We ran SevenNet-l3i5 (machine-learned potential) on tetragonal rubidium lanthanum rhenium nitride Rb₂LaReN₄ (space group No. 82) (at p = 0.5 GPa) (remark: doubtful: it relaxed to a cell whose proportions differ from the given one's by over 8%) and found that its cell volume per atom is 21 Å³/atom. When trigonal Al₂TeO₆ (space group No. 162) is calculated with PET-OMAD-S (machine-learned potential), the cell volume per atom is 10 Å³/atom. When PtNi4Al5 (space group P4/m) is calculated with GGA-PBEsol, the cell volume per atom is 12 Å³/atom. We ran r²SCAN on rhombohedral scandium bismuth sulfide ScBiS₃ (space group No. 161) ((0001) biaxial strain, ε = -1%) and found that its cell volume per atom is 24 Å³/atom. When tetragonal hafnium zirconium titanium oxide Hf₂ZrTiO₈ (space group No. 111) is calculated with GGA-PBEsol, the cell volume per atom is 11 Å³/atom. We ran GGA-PBEsol on Ag3CuIn2 (space group Amm2) and found that its cell volume per atom is 17 Å³/atom. When orthorhombic barium silver manganese sulfide BaAg₂MnS₄ (space group No. 23) is calculated with MACE-MPA-0 (machine-learned potential) (remark: doubtful: it relaxed to a cell whose proportions differ from the given one's by over 8%), the cell volume per atom is 24 Å³/atom. We ran HSE on tetragonal Rb₂SnBr₂I₂ (space group No. 139) and found that its cell volume per atom is 45 Å³/atom. We ran GGA-PBEsol on tetragonal iridium platinum palladium silicide IrPtPdSi₃ (space group No. 99) (at p = 20 GPa) and found that its cell volume per atom is 13 Å³/atom. We ran HSE on Sc3ZnS (space group Cmcm) and found that its cell volume per atom is 20 Å³/atom. We ran optB88-vdW on rock salt hafnium carbide and found that its cell volume per atom is 13 Å³/atom. In the lab, unstrained C14H16Cl2N2O6 (P-1) shows a volume of 9.91 Å³/atom (180 K, diffraction). We ran PET-MAD-S 1.6+D3(BJ) (machine-learned potential) on triclinic C₁₄H₁₆Cl₂N₂O₆ (space group No. 2) ((100) biaxial strain, ε = +2.4%) and found that its cell volume per atom is 10 Å³/atom. We ran GGA-PBEsol on HfZrNbSb (space group I4/mmm) and found that its cell volume per atom is 20 Å³/atom. When tetragonal KRbLiHgF₆ (space group No. 119) is calculated with GGA-PBEsol, the cell volume per atom is 15 Å³/atom. We ran GGA-PBEsol on trigonal SrTeWO₆ (space group No. 143) and found that its cell volume per atom is 15 Å³/atom. When orthorhombic gold tin bismuth antimonide Au₆Sn₂Bi₃Sb (space group No. 38) (uniaxial [001] strain of -0.8%) is calculated with GGA-PBEsol, the cell volume per atom is 24 Å³/atom.